| Crystal | Space group | Case | Functional | Remark | Result | expt. |
|---|---|---|---|---|---|---|
| Rb3SO4F | P-43m | - | mBJ | - | CBM effective mass 0.58 m0 | - |
| CsScSe2 | R3m | - | PET-OMat-S (machine-learned potential) | - | E_f -1.56 eV atom⁻¹ | - |
| FeNi2Te4 | C2/m | +3% biaxial strain in the (001) plane, other dimensions held | rMS-RPBEl | - | magnetization M 0.30 Bohr magnetons per atom | - |
| BiTaO4 | P2/c | - | r2SCAN | - | static dielectric constant ε0 49.0 | BiTaO4 (phase not stated): static permittivity 43.5 (ceramic, at microwave frequency) |
| SrPbSe2 | R-3m | - | HSE12 | - | calculated band gap 2.35 eV | - |
| KInC2O6 | R-3 | +1.6% biaxial strain in the (0001) plane, other dimensions held | HSE06 | - | calculated band gap 5.24 eV | - |
| CaMgSe2 | P4/mmm | -1.5% biaxial strain in the (100) plane | PBEsol | - | total energy per atom referenced to zero strain 4.459 meV atom⁻¹; mean biaxial stress (tension positive) -1.874 GPa | - |
| ordered Ge0.125Si0.875 | R3 | - | r2SCAN | - | mean density of states in a window of roughly ±0.2 eV centred on EF 0.055 states/eV per atom | - |
| CdPbAs2 | P-4m2 | - | r2SCAN | - | average volume per atom 30.0 Å3/atom | - |
| CaF2-type CoSi2 | - | +2% biaxial strain in the (111) plane | r2SCAN | - | mean density of states in a window of roughly ±0.2 eV centred on EF 0.336 states/eV per atom; average Fermi velocity 7.566 10⁵ m/s; directionally averaged bare plasma frequency 6.412 eV; ħω_p,ab 6.367 eV; ħω_p,c 6.501 eV; direction-averaged ρλ 9.515 10⁻¹⁶ Ω m² | unstrained CoSi2 (Fm-3m): plasma energy 5.8 eV (optical) |
| MgLa3Y2 | P4/mmm | - | MACE-MPA-0 (machine-learned potential) | without LO-TO splitting | highest phonon wavenumber at q = 0 (without LO–TO splitting) 185 1/cm | - |
| Rh3Zn2Sb | P-3m1 | +3% uniaxial strain along [11-20] | BEEF-vdW | doubtful | total energy per atom referenced to zero strain 5.790 meV atom⁻¹ | - |
| ordered Ga0.75Al0.25As0.25Sb0.75 | Cm | - | PET-OMAD-S+D3(BJ) (machine-learned potential) | - | E_f -0.10 eV atom⁻¹ | - |
| MgBePb2P4 | I-4 | - | PBEsol | doubtful: the gap is so narrow that the bands may be inverted | CBM effective mass 0.21 m0 | - |
| TiNbGaC | P63mc | - | SG4 | - | average volume per atom 13.7 Å3/atom | - |
| Ag2GeSTe2 | Cmc21 | - | PBEsol | - | E_f -0.06 eV atom⁻¹ | - |
| CdAlPS | R3m | - | PBEsol | - | E_f -0.61 eV atom⁻¹ | - |
| AuCu3Zn4 | P4/mmm | +1.5% shear strain between [100] and [001] | r2SCAN | without LO-TO splitting | highest phonon wavenumber at q = 0 (without LO–TO splitting) 211 1/cm | - |
| ordered MgS0.4Te0.6 | I-4m2 | +1.8% shear strain between [110] and [001] | r2SCAN+D3(BJ) | - | total energy per atom referenced to zero strain 0.597 meV atom⁻¹; shear stress σs 0.386 GPa | - |
| CdP2 | Pna21 | - | r2SCAN+D3(BJ) | - | average volume per atom 23.0 Å3/atom | volume 23.07 Å³/atom (diffraction) |
| BeMgSe2 | P-4m2 | - | PBEsol | without LO-TO splitting | highest phonon wavenumber at q = 0 (without LO–TO splitting) 508 1/cm | - |
| ordered BaSn0.75Ge0.25O3 | P1 | - | HSE06 | - | E_f -2.17 eV atom⁻¹ | - |
| Ta2Al3 | C2/m | on the lattice of V2Al3 | r2SCAN+SOC | - | mean density of states in a window of roughly ±0.2 eV centred on EF 0.361 states/eV per atom | - |
| sinoite (Si2N2O) | - | - | HSE06 | - | calculated band gap 6.57 eV | - |